Simulation summary

crystal	symmetry	functional	result	measured
HgPbTlY	P4$_{2}$/mmc	PBEsol, quasi-harmonic to first order	mean linear thermal expansion at 300 K by PBEsol 20.3 10⁻⁶/K; mean Grüneisen parameter at 300 K by PBEsol 2.23; thermal pressure coefficient at 300 K by PBEsol 3.66 MPa/K	-
magnesium tetraboride (MgB$_{4}$)	Pnma	PBEsol, quasi-harmonic to first order	mean linear thermal expansion at 300 K by PBEsol 6.3 10⁻⁶/K; mean linear thermal expansion from 300 to 1000 K by PBEsol 8.8 10⁻⁶/K; mean Grüneisen parameter at 300 K by PBEsol 1.11; thermal pressure coefficient at 300 K by PBEsol 2.91 MPa/K	-
B20 cobalt monosilicide	-	PBEsol, quasi-harmonic to first order	mean linear thermal expansion at 300 K by PBEsol 8.7 10⁻⁶/K; mean linear thermal expansion from 300 to 1000 K by PBEsol 9.9 10⁻⁶/K; mean Grüneisen parameter at 300 K by PBEsol 1.84; thermal pressure coefficient at 300 K by PBEsol 6.14 MPa/K	linear thermal expansion coefficient 9.8 10⁻⁶/K (300 K, dilatometry)
Au$_{3}$Ge$_{5}$Sr$_{2}$	Ibam	PBEsol, quasi-harmonic to first order	mean linear thermal expansion at 300 K by PBEsol 16.4 10⁻⁶/K; mean linear thermal expansion from 300 to 1000 K by PBEsol 16.9 10⁻⁶/K; mean Grüneisen parameter at 300 K by PBEsol 1.92; thermal pressure coefficient at 300 K by PBEsol 3.68 MPa/K	-
KPd$_{2}$Si$_{2}$	I4/mmm	PBEsol, quasi-harmonic to first order	mean linear thermal expansion at 300 K by PBEsol 18.9 10⁻⁶/K; mean Grüneisen parameter at 300 K by PBEsol 1.80; thermal pressure coefficient at 300 K by PBEsol 3.80 MPa/K	-
La$_{3}$Sb$_{5}$V	P6$_{3}$/mcm	PBEsol, quasi-harmonic to first order	mean linear thermal expansion at 300 K by PBEsol 13.7 10⁻⁶/K; mean linear thermal expansion from 300 to 1000 K by PBEsol 14.0 10⁻⁶/K; mean Grüneisen parameter at 300 K by PBEsol 1.70; thermal pressure coefficient at 300 K by PBEsol 2.65 MPa/K	-
GeLaPd	Imm2	PBEsol, quasi-harmonic to first order	mean linear thermal expansion at 300 K by PBEsol 15.8 10⁻⁶/K; mean linear thermal expansion from 300 to 1000 K by PBEsol 15.9 10⁻⁶/K; mean Grüneisen parameter at 300 K by PBEsol 2.12; thermal pressure coefficient at 300 K by PBEsol 4.10 MPa/K	-
B$_{10}$N$_{2}$Zr$_{7}$	R-3m	PBEsol, quasi-harmonic to first order	mean linear thermal expansion at 300 K by PBEsol 5.1 10⁻⁶/K; mean linear thermal expansion from 300 to 1000 K by PBEsol 6.7 10⁻⁶/K; mean Grüneisen parameter at 300 K by PBEsol 1.44; thermal pressure coefficient at 300 K by PBEsol 3.77 MPa/K	-